Computed values

Compound & Symmetry & System & Theory & Remark & Result & experiment \\
\hline
Au (gold) & Fm-3m & - & r2SCAN meta-GGA & - & density of states N(E) averaged over approximately E_F ± 0.2 eV 0.272 states/eV per atom; Fermi-surface average of v_F 14.16 10⁵ m/s; G_VRH 18.29 GPa; Hill-averaged Young's modulus 52.79 GPa; stiffness matrix element C11 169.3 GPa; stiffness matrix element C12 147.6 GPa & shear modulus = 27.8 GPa (298 K), Young's modulus = 77 GPa (298 K, commercial purity), C11 = 186 GPa (fcc), C12 = 163 GPa (single crystal, 300 K) \\
Ga2CuIn & P4/mmm & - & DFT-LDA & - & calculated band gap 0.00 eV & - \\
RbLi2PbSe4 & I4mm & - & DFT-LDA & - & heat of formation -0.82 eV atom⁻¹ & - \\
Hf3VN4 & Pm-3m & - & DFT (PBEsol) & doubtful & isotropic Poisson ratio (VRH) 0.261; speed of sound (longitudinal, polycrystalline) 6.481 km s⁻¹; S-wave velocity of the polycrystalline material 3.684 km s⁻¹; Debye temperature from elastic constants 552.3 K & - \\
FeO (iron(II) oxide) & Fm-3m & +0.8% equibiaxial strain in (111) & DFT (PBEsol) & - & density of states N(E) averaged over approximately E_F ± 0.2 eV 0.603 states/eV per atom; Fermi-surface average of v_F 3.191 10⁵ m/s; spin polarisation of the electronic states near the Fermi level -99.48 %; maximum atom-resolved spin moment 3.542 Bohr magnetons; strain energy 0.723 meV atom⁻¹; mean in-plane stress (negative in compression) 1.454 GPa & FeO (Fm-3m): ordered moment = 4.03 μB (for Fe, for the composition Fe₀.₉₉O, at 8 K, by neutron diffraction, on a powder) \\
In2GaSb3 & P3m1 & +4.5% biaxial strain in the (10-10) plane & DFT (PBEsol) & - & c lattice constant 11.58 angstrom; ρ 5.336 g cm⁻³; mean nearest-neighbor separation 2.774 angstrom; minimum distance from Sb to its nearest neighbors 2.724 angstrom; maximum first-shell bond length around antimony 2.909 angstrom; relative change in the (10-10) interplanar spacing -3.256 % & - \\
GeSb2Te4 (GST124) & R3m & - & DFT-LDA & - & lowest zone-centre optic mode frequency (negative when imaginary) 41.00 cm^-1 & - \\
MnS (manganese sulfide) & P63/mmc & -3.6% [0001] uniaxial strain & DFT (PBE) & - & maximum atom-resolved spin moment 3.881 Bohr magnetons; strain energy 9.332 meV atom⁻¹; uniaxial stress (tension positive) -4.977 GPa & unstrained MnS (α, Fm-3m): ordered moment = 5 μB (for Mn, low temperature, neutron diffraction) \\